DFT results

Task: estimate the r2SCAN+rVV10 result for C₁₁H₁₅ClN₄ (P2₁).
Answer: CBM effective mass 4.60 m_0

Task: estimate the DFT-r2SCAN result for Pd3PtZn (C2/c).
Answer: small-sphere absorption in water over the 400–700 nm range 16 μm²/μm³ and small-sphere absorption in water over the 700–1350 nm range 3.4 μm²/μm³

Task: estimate the r2SCAN + spin-orbit coupling result for Bi₅TiNbWO₁₅ (C2).
Answer: r2SCAN gap with SOC 2.16 eV

Task: estimate the r2SCAN + spin-orbit coupling result for CaAg6F8 (R-3).
Answer: valence-band spin-splitting energy 0.00 meV, α (VB spin splitting) 0.00 eV Å, spin splitting ΔCB 0.00 meV and conduction band spin splitting parameter αc 0.00 eV Å

Q: What does DFT-r2SCAN give for Ca₂Pd₂Au (Immm)?
A: The imaginary part of the interband dielectric function at 3 eV is 8.0 and the imaginary part of the interband dielectric function at 5 eV is 5.7.

Q: What does DFT-r2SCAN give for Ni₇Pt₃ (Pmm2)?
A: The number of 3d electrons per nickel atom in filled states is 8.8, the DOS-weighted average of E − EF over occupied Ni 3d states is -2.25 eV, the number of 5d electrons per platinum atom in filled states is 9.0 and the DOS-weighted average of E − EF over occupied Pt 5d states is -3.70 eV.

Q: What does DFT-r2SCAN give for BaSr₂Al₅ (P6₃/mmc)?
A: The spectral extent of optical hyperbolicity is 0.00 eV and the average interband dielectric loss factor ε″ over the 800–2500 nm band is 34.

Task: estimate the DFT-r2SCAN result for Zr₂Zn₂C (R3̄m).
Answer: average volume per atom 16.6 A^3/atom

Task: estimate the DFT-r2SCAN result for Y₄C₇ (P2₁/c).
Answer: number of 4d electrons per yttrium atom in filled states 1.7, DOS-weighted average of E − EF over occupied Y 4d states -3.19 eV, number of 2p electrons per carbon atom in filled states 3.3 and DOS-weighted average of E − EF over occupied C 2p states -4.07 eV

Task: estimate the r2SCAN+rVV10 result for Ca3SbP (Pnma).
Answer: elastic constant C11 76.9 GPa, elastic constant C12 27.3 GPa, elastic constant C13 34.5 GPa, elastic constant C22 71.4 GPa, elastic constant C23 25.7 GPa and elastic constant C33 64.3 GPa

Q: What does DFT-r2SCAN give for BiTiBO5 (C2/c)?
A: The number of 2p electrons per boron atom in filled states is 1.0, the occupied B 2p band center relative to the valence band maximum is -5.51 eV, the number of 2p electrons per oxygen atom in filled states is 4.9 and the occupied O 2p band center relative to the valence band maximum is -3.34 eV.

In the lab, Np2Se5 (P42/nmc) shows a volume of 22.57 Å³/atom (100 K, diffraction).
Task: estimate the DFT-r2SCAN result for Np₂Se₅ (P4₂/nmc).
Answer: average volume per atom 23.5 A^3/atom